V2Te2O9 (space group No. 14) by r²SCAN shifted to the HSE06 gap -> refractive index at 589 nm at 29° to the c axis 2.25, refractive index at 589 nm for light polarized along b 2.37, index of refraction at 33° to the a-axis for a wavelength of 589 nm 2.42
Li2Eu5O8 (space group C2/m) by DFT-r2SCAN -> product of resistivity and electron mean free path along the least favourable axis 175 ×10⁻¹⁶ Ω m², transport spin polarisation 100 %
Fe3Ni (space group No. 139) by DFT-r2SCAN -> net magnetic moment μ 2.30 μB/atom
Ba3Lu2IrO9 (space group P-3m1) by DFT-r2SCAN -> number of electrons in occupied 5p states per Ba atom 5.9, mean energy of the filled barium 5p states measured from the valence band edge -11.13 eV, number of electrons in occupied 5d states per Lu atom 1.4, mean energy of the filled lutetium 5d states measured from the valence band edge -2.60 eV, number of electrons in occupied 4f states per Lu atom 14, mean energy of the filled lutetium 4f states measured from the valence band edge -1.54 eV
Sr2Ni4ZnAs3 (space group No. 115) by DFT-r2SCAN -> volume per atom 17.0 Å^3/atom
Al2S3 (space group No. 36) by r²SCAN+rVV10 -> bulk modulus K 45 GPa
Tl2GaCrCl6 (space group P-1) by r²SCAN+U+rVV10 -> modulus of the Cr atomic spin moment with SO coupling 2.85 μ_B
AgZn2Ga (space group No. 44) by DFT-r2SCAN -> closest Zn–Ga contact distance 2.72 Å, closest Ag–Zn contact distance 2.74 Å
Ca(NH3)2Cl2 (space group No. 74) by r²SCAN+rVV10 -> formation enthalpy -1.08 eV per atom [observed: Ca(NH3)2Cl2 (phase not stated): formation enthalpy = -1022 kJ/mol (single crystal)]
C4H12F10N2Th2 (space group P21/c) by r²SCAN+rVV10 -> principal EFG component Vzz at the N site -2.53 ×10²¹ V/m², ηQ(N) 0.86, modulus of the nitrogen nuclear quadrupole coupling e²Qq/h 1.25 MHz, highest NQR transition frequency for N 1.21 MHz, principal EFG component Vzz at the Th site 16.0 ×10²¹ V/m², ηQ(Th) 0.51
EuAuSb (space group No. 194) by r²SCAN+rVV10 -> saturation magnetic polarisation Js 1.04 T, DOS spin polarization at EF 82 % [observed: saturation moment per atom = 2.28 μB (single crystal, in a saturating field, along c, Isothermal magnetization at 2 K)]
La2PuS5 (space group No. 62) by DFT-r2SCAN -> formation enthalpy -2.30 eV per atom
BiIn2WO8 (space group Cmmm) by DFT-r2SCAN -> unscreened intraband plasma energy 2.87 eV, smallest principal value of unscreened ħω_p 0.09 eV, ħω of the lowest plasmon 1.38 eV, interband threshold energy Eib 1.77 eV, width of the transparent window on the high-energy side of the plasmon 0.40 eV, solar absorptivity of the opaque material 73 %
La3Pd3Pt (space group Imm2) by DFT-r2SCAN -> Fermi-level DOS projected onto La 5d orbitals (per eV per La atom) 0.82, Fermi-level DOS projected onto La 4f orbitals (per eV per La atom) 0.072, Fermi-level DOS projected onto Pd 4d orbitals (per eV per Pd atom) 0.13, Fermi-level DOS projected onto Pt 5d orbitals (per eV per Pt atom) 0.18
Ba2Pt3AgSi4 (space group No. 115) by DFT-r2SCAN -> interband ε2 at 3 eV 6.8, interband ε2 at 5 eV 6.6
AgInSn2 (space group No. 160) by DFT-r2SCAN -> avg. Bader charge (Ag) -0.32 e, avg. Bader charge (In) 0.19 e, avg. Bader charge (Sn) 0.07 e